compound & symmetry & system & experiment & functional & remark & result \\
\hline
CInNb$_2$ MAX phase & - & neutral nitrogen interstitial, supercell of 32 atoms & - & DFT-PBE & - & DOS within ~0.4 eV of E$_F$ 0.489 states/eV per atom \\
BiSbSeTe2 & - & Si substituting for Sb in a sheet, 1 in 4 & - & LAK & - & max. atomic spin moment m$_s$ 0.183 Bohr magnetons \\
SrPbNb2O6 & Fm-3m & - & - & DFT-r2SCAN & - & calculated E$_{gap}$ 0.00 eV \\
Ag$_2$BaSe$_4$Ti(0 0 1) slab & I222 & t$_{film}$ = 4.2 Å & - & DFT-PBEsol & - & ionisation energy 5.63 eV \\
BP & P63/mmc & sheet, 1 layer & - & DFT-HSE06 & - & ionisation energy 5.43 eV \\
φ-AgIn$_2$ & - & cadmium-on-indium substitution, x_Cd = 25% & - & LAK & - & DOS within ~0.4 eV of E$_F$ 0.397 states/eV per atom \\
α-quartz GeO$_2$(0001) slab & P3$_2$21 & t$_{film}$ = 9.5 Å & bulk GeO2 (hexagonal, quartz type, P3121): band gap = 6.6 eV & PBE0@PBE & - & calculated E$_{gap}$ 5.34 eV \\
SiSn & P3m1 & neutral antisite silicon on the tin sublattice (next to 4 Sn), supercell of 24 atoms & - & DFT-r2SCAN & - & DOS within ~0.4 eV of E$_F$ 0.114 states/eV per atom \\
InN$_6$Sc$_5$ & Cmmm & - & - & DFT-PBE & doubtful & reciprocal of the direction-averaged inverse hole effective mass 0.339 m_e \\
AsPV$_2$ & Amm2 & - & - & LAK & - & DOS within ~0.4 eV of E$_F$ 0.624 states/eV per atom \\
Pb6S5Se & P-3m1 & - & - & HSE06@PBE & - & calculated E$_{gap}$ 0.83 eV \\
MgO & Fm-3m & copper-on-magnesium substitution, 1 out of 16 & - & DFT-PBEsol & - & total spin moment per cell 0.998 Bohr magnetons; max. atomic spin moment m$_s$ 0.602 Bohr magnetons \\
β-LiAl & Fd-3m & - & - & DFT-r2SCAN & - & DOS within ~0.4 eV of E$_F$ 0.136 states/eV per atom \\
AlFe$_3$(1 1 0) slab & Fm-3m & t$_{film}$ = 4.1 Å & - & DFT-PBE & - & magnetic moment per atom 1.73 μB per atom \\
GaInN$_2$ & R-3m & - & In0.5Ga0.5N (alloy, wurtzite, P63mc): band gap = 1.75 eV (film, 295 K, optical absorption) & PBE+D3(BJ) & - & calculated E$_{gap}$ 0.35 eV \\
Cl$_2$Pb & - & atomically thin sheet & - & DFT-PBE & - & ionisation energy 7.34 eV \\
CoCuPt$_2$ & Pmmm & - & - & DFT-PBEsol & - & magnetic moment per atom 0.65 μB per atom \\
MoPt$_3$SSe$_4$Te$_3$ & Pm & - & - & rev-vdW-DF2 & - & V/N 22.3 A^3/atom \\
CNb$_2$Sn MAX phase & - & boron-on-carbon substitution, 1 out of 8 & - & DFT-PBEsol & - & substitution energy E$_{sub}$ 0.16 eV \\
CdSe$_2$Zn(0 1 0) slab & Pmc2$_1$ & t$_{film}$ = 14.4 Å & - & DFT-r2SCAN & - & ionisation energy 5.84 eV \\
Cs$_2$Rb$_2$S$_3$Se$_3$(0 1 0) slab & Cm & t$_{film}$ = 15.9 Å & - & DFT-PBE & - & surface formation energy 0.17 J m-2 \\
FeB & - & (001) film, about 7 Å thick, with Ga for the outermost B & - & RPBE & - & magnetic moment per atom 0.67 μB per atom \\
CdZn2Se3 & Imm2 & - & - & MACE-MPA-0 (machine-learned potential) & - & formation energy -0.69 eV/atom \\
GeO$_{16}$Si$_4$Sn$_2$Zr & Fmmm & - & - & MACE-MPA-0 (machine-learned potential) & - & Hill shear modulus 114.9 GPa; polycrystalline Young's modulus (Hill) 292.4 GPa; maximum zone-centre phonon frequency ω$_{max}$ of the modelled cell 903.9 cm⁻¹; Voigt-Reuss-Hill Poisson ratio ν$_{VRH}$ 0.272; v$_L$ (polycrystal) 8.347 km/s; isotropic aggregate V$_S$ 4.670 km/s \\